| Crystal | Space group | Case | Theory | Remark | Result | measured |
|---|---|---|---|---|---|---|
| Zn4As2Se | Cmcm | Al substituting for Zn (4-fold site), 1 in 16 | DFT-HSE06 | - | calculated largest spacing between adjacent energy levels near the Fermi level 1.099 eV; calculated E_LUMO − E_HOMO 0.000 eV | - |
| rhombohedral Ca4IrO6 | R-3c, #167 | In incorporated on the Ca sublattice (8-fold site), substitution level 1/16 | PET-OMat-S+D3(BJ) (machine-learned potential) | - | ΔE_sub 3.79 eV | - |
| orthorhombic CsRbNp2Cu2S6 | Amm2, #38 | - | DFT-PBEsol | - | electronic DOS in a window of about ±0.4 eV centered on the Fermi energy 1.000 states/eV per atom; spin polarisation in the vicinity of the Fermi level 99.99 %; maximum local spin moment 2.922 Bohr magnetons; ΔH_mix relative to CsNpCuS3 (Cmcm) and RbNpCuS3 (Cmcm) 1.945 meV per atom | - |
| TaMoReS6 | - | neutral Mo-on-S antisite defect (next to 1 Re and 2 Ta) in a sheet, 27-atom host supercell | PBEsol+SOC | - | M_tot per cell 1.991 Bohr magnetons; maximum local spin moment 1.630 Bohr magnetons; max. abs. orbital moment on a single atom 0.007 Bohr magnetons | - |
| monoclinic AgAu3Cu2Sn2 | Pm, #6 | - | HSEsol | - | electronic DOS in a window of about ±0.4 eV centered on the Fermi energy 0.280 states/eV per atom | - |
| tetragonal MnBi2Se4 | I41/amd, #141 | neutral Se vacancy, 28-atom cell, μ_i = μ_i(pure element) | PET-OMat-S (machine-learned potential) | - | ΔE_f 1.78 eV | - |
| L12 zirconium trialuminide | - | neutral Zr-on-Al antisite defect, 32-atom host supercell | DFT-HSE06 | - | electronic DOS in a window of about ±0.4 eV centered on the Fermi energy 0.338 states/eV per atom | - |
| SnGeBi2Se5 | Cm | (010) surface, 8.7 Å film | DFT-HSE06 | - | mean distance to the closest neighbouring atom 2.672 Å; extent of the slab's atomic coordinates along the surface normal 5.772 Å; minimum atomic pair distance r_min 2.448 Å | - |
| monoclinic MnCoFe6Pt2Ni6 | Cm, #8 | - | SevenNet-0 (machine-learned potential) | - | Voigt–Reuss–Hill shear modulus 47.31 GPa; Hill Young's modulus E_H 125.7 GPa; maximum phonon frequency at Γ (simulation cell) 285.1 1/cm; ΔH_mix relative to MnFe3PtNi3 (Cm) and CoFe3PtNi3 (Cm) 4.995 meV per atom; Hill-averaged Poisson ratio 0.328; longitudinal sound velocity v_l (polycrystalline) 4.202 km/s | - |
| monoclinic LaScO3 (lanthanum scandate) | P21/m, #11 | - | SevenNet-l3i5+D3(BJ) (machine-learned potential) | - | volume per atom 15.7 Å^3/atom | LaScO3 (Pnma): volume = 13.31 Å³/atom (diffraction) |
| Y3Cu9Al2 | C2/m | neutral Cu vacancy (6-fold site), 28-atom cell | DFT-HSE06 | - | electronic DOS in a window of about ±0.4 eV centered on the Fermi energy 0.423 states/eV per atom | - |
| orthorhombic Fe5B2Si | Fmmm, #69 | Ge incorporated on the Si sublattice, substitution level 1/4 | MACE-MPA-0 (machine-learned potential) | - | ΔE_sub 1.00 eV | - |
| monoclinic Cs2CdAsH(010) surface | P21/m, #11 | 4.5-Å-thick slab | DFT-r2SCAN | - | surface energy 0.26 J/m2 | - |
| tetragonal La5GaTe8 | I-4, #82 | Ca incorporated on the La sublattice (site 2 of 2), substitution level 1/10 | optB88-vdW | doubtful: it includes the strain energy of another functional's geometry | ΔE_sub 1.10 eV | - |
| tetragonal HfPd14Al | P4/mmm, #123 | neutral C at an interstitial site, 32-atom host supercell | r²SCAN+SOC | - | electronic DOS in a window of about ±0.4 eV centered on the Fermi energy 0.774 states/eV per atom | - |
| monoclinic NbMo2Pt4Al4 | Cm, #8 | neutral Mo vacancy (next to 6 Al and 6 Pt), 33-atom cell, μ_i = μ_i(pure element) | DFT-PBEsol | - | ΔE_f 0.64 eV | - |